mBEEF run on V2Ta4C3 [#156], neutral vanadium self-interstitial, 36-atom supercell, referenced to the pure elements (remark: doubtful: it includes the strain energy of another functional's geometry) finished: ΔEf = 4.74 eV
r²SCAN+rVV10 run on purple plague (Al2Au) [#225], vanadium-for-Au substitution, site fraction 1/8 finished: density of states within about 0.4 eV of the Fermi energy = 0.379 states/eV per atom
HSE06 hybrid DFT run on AuPd8Sr3 [#12] finished: density of states within about 0.4 eV of the Fermi energy = 0.385 states/eV per atom
HSE06 hybrid DFT run on orthorhombic ZnSiN2 [Pna21], Cu substituting for Zn, 1 in 8 finished: calculated maximum gap around the Fermi energy = 2.481 eV, calculated energy separation between the highest filled and lowest empty states = 2.002 eV, M_tot per cell = 1 μ_B, maximum local spin moment = 0.685 μ_B
HSE06 hybrid DFT run on (100) AlFeLa2O6 surface [#87], 8.1 Å thin film (remark: not the ground state) finished: mean nearest-neighbor separation = 1.979 angstrom, film thickness measured between the outermost atomic centers = 7.439 angstrom, minimum interatomic distance = 1.810 angstrom
r2SCAN meta-GGA run on ilmenite-type SnCaO3, Ir-for-Sn substitution, site fraction 1/8 finished: a-axis lattice constant = 5.495 angstrom, cell length c = 15.24 angstrom, volumetric strain based on volume per atom = -0.643 %
PET-OMAD-S (machine-learned potential) run on W9V2Nb [#71] finished: polycrystalline shear wave velocity = 2.451 km s⁻¹, elastic Debye temperature θD = 329.0 K
r2SCAN meta-GGA run on Cs2SiH2F4 [#12] finished: ΔHf = -2.37 eV/atom
HSE06 hybrid DFT run on GaCoFe [#107], neutral Fe vacancy, 27-atom simulation cell finished: density of states within about 0.4 eV of the Fermi energy = 0.266 states/eV per atom, degree of spin polarisation around EF = -30.83 %, M_tot per cell = 38.69 μ_B, maximum local spin moment = 3.104 μ_B
rMS-RPBEl run on CoRh2Se6, (100)-cut slab, ~9 Å thick, indexed on the ordered crystal's axes, outermost Se replaced by S finished: calculated energy gap = 0.00 eV
r²SCAN+rVV10 run on Ga2AgSe4 [#111], Au-for-Ag substitution, site fraction 1/4 finished: substitution energy E_sub = 0.37 eV
GGA-PBEsol run on VIn2Ga2 [Fmmm] finished: V/N = 21.5 Å^3/atom
LAK run on cubic SrTiO3 [Pm-3m], Se substituting for Ti, 1 in 8 (remark: doubtful: the cell's symmetry or starting geometry may have kept it from a lower structure) finished: calculated maximum gap around the Fermi energy = 0.921 eV, calculated energy separation between the highest filled and lowest empty states = 0.921 eV [expt.: undoped SrTiO3 (Pm-3m): band gap = 3.2 eV (powder, photoelectrochemical photocurrent spectrum)]
r2SCAN meta-GGA run on IrPt2Zn [Cmmm] finished: a-axis lattice constant = 5.559 angstrom, cell length b = 7.633 angstrom, cell length c = 2.744 angstrom
GGA-PBEsol run on wolframite-type NbInO4 finished: ΔHf = -2.35 eV/atom
HSE06 hybrid DFT run on WS3 [#191] finished: calculated energy gap = 0.00 eV
r2SCAN meta-GGA run on PtCaAs [#187], Sr-for-Ca substitution, dopant: Sr, 12.5% (remark: doubtful) finished: density of states within about 0.4 eV of the Fermi energy = 0.375 states/eV per atom
MACE-MPA-0 (machine-learned potential) run on Pd8Al [I4/mmm] finished: ΔHf = -0.30 eV/atom
HSE06 hybrid DFT run on Cu3CrSe4 [#215], Fe-for-Cr substitution, site fraction 1/4 finished: M_tot per cell = 6 μ_B, maximum local spin moment = 3.520 μ_B
r2SCAN meta-GGA run on (110) BiNbZr2 surface [#123], 12.9 Å thin film finished: γ_surf = 1.28 J/m2
GAM run on InGaF6 [R-3] finished: one-third of the trace of the high-frequency dielectric tensor = 2.237, n∞ (orientational average) = 1.496, optical anisotropy Δn (ne − no) = 0.011
rVV10 run on WTe2 [#187], two-dimensional (2D) nanosheet, 3-layer-thick film finished: cleavage energy Ecl = 0.45 J/m2
GGA-PBEsol run on (10-10) Y3Sb2S surface [#164], 14.4 Å thin film finished: γ_surf = 1.40 J/m2
r2SCAN meta-GGA run on PdIrLaAs2 [#129], Sn-for-As substitution (5-fold site), site fraction 1/16 (remark: doubtful: the differences between the cells may be largely numerical noise or rounding) finished: density of states within about 0.4 eV of the Fermi energy = 0.426 states/eV per atom
HSE06 hybrid DFT run on NaIO3 [#62], neutral Na vacancy, 40-atom simulation cell finished: avg. 1NN radial relaxation around the defect (+ outward, − inward) = 0.182 angstrom, largest displacement magnitude among host-lattice atoms = 0.428 angstrom
r2SCAN meta-GGA run on (110) CoRu4Hf5 surface [#123], 9.1 Å thin film finished: density of states within about 0.2 eV of the Fermi energy = 0.516 states/eV per atom
r2SCAN meta-GGA run on Co7Ag [P1] finished: density of states within about 0.4 eV of the Fermi energy = 0.787 states/eV per atom, degree of spin polarisation around EF = -66.31 %, maximum local spin moment = 1.940 μ_B
GGA-PBEsol run on Ba2Ca3Ag2 [C2/m], (110) surface, 4.2 Å film finished: work function = 2.48 eV
DFT-LDA run on Na3CrH6 [R-3], Cd substituting for Cr, 1 in 7 finished: M_tot per cell = 17 μ_B, maximum local spin moment = 2.808 μ_B
DFT-LDA run on Pb3MgS4 [#166] finished: calculated energy separation between the highest filled and lowest empty states = 0.149 eV
optB88-vdW run on YCoSb2 [P4/nmm], (100) surface, 8.5 Å film finished: density of states within about 0.2 eV of the Fermi energy = 0.647 states/eV per atom, degree of spin polarisation around EF = -8.43 %, maximum local spin moment = 0.671 μ_B
RS-DDH run on kesterite ZnCu2GeS4 [#82] finished: calculated maximum gap around the Fermi energy = 1.723 eV, calculated energy separation between the highest filled and lowest empty states = 1.723 eV [expt.: band gap = 2.25 eV (single crystal, spectroscopic ellipsometry at room temperature)]